Simulation summary

Crystal & Space group & System & Theory & Remark & Result & experimental value \\
\hline
Al$_{2}$GaN$_{3}$ & Cmc2$_{1}$ & - & GGA-PBEsol & - & a-axis length 9.401 angstrom; lattice parameter b 5.426 angstrom; unit cell dimension c 5.062 angstrom & - \\
NbTiSi$_{2}$ & Cmmm & - & PET-OMAD-S (machine-learned potential) & - & lowest ω$_{opt}$(Γ) (< 0 if imaginary) 17.84 1/cm & - \\
β-Si3N4 & P63/m & neutral N vacancy (site 1 of 2), 28-atom cell, Si-rich & PBE+D3(BJ) & doubtful: it includes the strain energy of another functional's geometry & energy of formation 3.42 eV & - \\
(100)-oriented NiRuGe$_{2}$ surface & P2$_{1}$ & slab thickness = 14.3 Å & GGA-PBE & - & vacuum work function 4.40 eV & - \\
ScCu3In2O6 & C2/m & (010) surface, 9.8 Å film & GGA-PBEsol & - & average nearest-neighbour interatomic distance 1.884 angstrom; film thickness t from the outermost nuclear positions 8.081 angstrom; minimum interatomic distance 1.797 angstrom & - \\
(100)-oriented NiPtGe surface & Pmmn & slab thickness = 4.2 Å & r²SCAN & - & vacuum work function 4.91 eV & - \\
NiMnCl$_{2}$Br$_{2}$ & C2/m & nanosheet, 2-layer slab & rVV10 & - & CBM depth below vacuum 5.70 eV & - \\
(001)-oriented ordered W$_{0.5}$Mo$_{0.5}$ surface & P2$_{1}$/m & slab thickness = 5.2 Å & DFT-LDA & - & mean density of states in a window of roughly ±0.2 eV centred on E$_{F}$ 1.084 states/eV per atom & - \\
anti-NiAs-type NbN & - & - & GGA-PBEsol & - & formation energy per atom -1.37 eV per atom & NbN (phase not stated): formation enthalpy -237.42 kJ/mol (298 K) \\
(001)-oriented RbF surface & Fm$\bar{3}$m & slab thickness = 10.9 Å & HSE06@PBE & - & computed smallest direct gap 6.923 eV & bulk RbF (Fm-3m): band gap 10.3 eV \\
galena (PbS) & Fm-3m & - & DFT-LDA & - & volume per atom 24.8 Å3/atom & volume 26.06 Å³/atom (250 K, diffraction) \\
AlInO$_{3}$ & R$\bar{3}$c & - & SevenNet-l3i5 (machine-learned potential) & - & compression modulus 171 GPa & - \\
ordered Hf$_{0.25}$Zr$_{0.5}$Ti$_{0.25}$Se$_{2}$ & P2/m & nanosheet, 2-layer slab & DFT-LDA & - & ionisation energy 5.65 eV & - \\
α-Sr2VO4 & I4/mmm & (001) surface, 18.8 Å film & GGA-PBEsol & - & E$_{surf}$ 0.68 J m-2 & - \\
ordered Al$_{0.5}$In$_{0.5}$ & P4/mmm & - & GGA-PBEsol & - & theoretical density 5.552 g/cc; average nearest-neighbour interatomic distance 3.017 angstrom; mean separation ⟨d⟩ between indium and its 12 closest neighbors 3.112 angstrom; mean separation ⟨d⟩ between aluminum and its 12 closest neighbors 3.112 angstrom & - \\
NbYO$_{4}$ & P2$_{1}$ & yttrium-site hafnium, site fraction 1/4 & MACE-MPA-0 (machine-learned potential) & - & energy of substitution -0.11 eV & - \\
ordered PtGe$_{0.5}$Si$_{0.5}$ & Pmma & neutral silicon antisite on the germanium site, 32-site supercell & GGA-PBEsol & - & mean density of states in a window of roughly ±0.4 eV centred on E$_{F}$ 0.186 states/eV per atom & - \\
CuSi$_{2}$P$_{3}$ & P3m1 & phosphorus-site arsenic (next to 4 Si), site fraction 1/12 & GGA-PBE & - & mean density of states in a window of roughly ±0.4 eV centred on E$_{F}$ 0.369 states/eV per atom & - \\
ordered In$_{0.5}$Ga$_{0.5}$P$_{0.5}$Sb$_{0.5}$ & R3m & - & PET-OMat-S (machine-learned potential) & - & volume per atom 28.1 Å3/atom & - \\
(110)-oriented zinc-blende GaSb surface & - & slab thickness = 4.4 Å & r²SCAN+D4 & - & CBM depth below vacuum 3.83 eV & electron affinity 4.06 eV (single crystal, (110) face, photoelectric threshold minus gap) \\
ordered Al$_{0.25}$Ga$_{0.75}$P$_{0.25}$As$_{0.5}$Sb$_{0.25}$ & Cm & - & rev-vdW-DF2 & - & harmonic mean of the directional hole effective masses 0.105 m₀ & - \\
WMo2Si6 & C222 & - & GGA-PBE & doubtful: it includes the strain energy of another functional's geometry & formation energy per atom -0.39 eV per atom & - \\
(110)-oriented PtCs$_{2}$H$_{3}$F$_{3}$ surface & Fmm2 & slab thickness = 6.2 Å & r²SCAN & - & computed band gap 3.22 eV & - \\
AgTlSe & Pnma & (010) surface, 6.9 Å film & GGA-PBEsol & - & CBM depth below vacuum 3.99 eV & - \\
ordered ZnSe$_{0.5}$Te$_{0.5}$ & P$\bar{4}$m2 & tellurium-site antimony, with 12.5% antimony & GGA-PBEsol & - & a-axis length 4.132 angstrom; unit cell dimension c 5.850 angstrom; average distance from the impurity site to the 4 nearest atoms 2.547 angstrom; volume change per atom -0.188 % & - \\
Al$_{2}$Cu$_{2}$RhNi$_{3}$ & Fmm2 & - & GGA-PBEsol & - & mean separation ⟨d⟩ between rhodium and its 12 closest neighbors 2.563 angstrom & - \\
(100)-oriented NiPtSi$_{2}$ surface & Pmn2$_{1}$ & slab thickness = 7.0 Å & DFT-LDA & - & mean density of states in a window of roughly ±0.2 eV centred on E$_{F}$ 0.408 states/eV per atom & - \\
TiMoTe4 & P-6m2 & neutral O interstitial, 24-atom cell, from the pure elements & rev-vdW-DF2 & - & energy of formation -2.70 eV & - \\
monoclinic AlCl3 & C2/m & isolated sheet, 2-layer & r²SCAN+D3(BJ) & doubtful & electron band mass 1.13 m₀ & - \\
Nb2O5 & Pmmn & (010) surface, 13.0 Å film & MACE-MPA-0 (machine-learned potential) & - & E$_{surf}$ 0.69 J m-2 & - \\
(010)-oriented RuLuB$_{4}$ surface & Pbam & slab thickness = 17.1 Å & r²SCAN & - & vacuum work function 4.49 eV & - \\
AlAs & - & (10-10) film, about 14 Å thick, with N for the outermost As & LAK & - & computed smallest direct gap 1.710 eV & - \\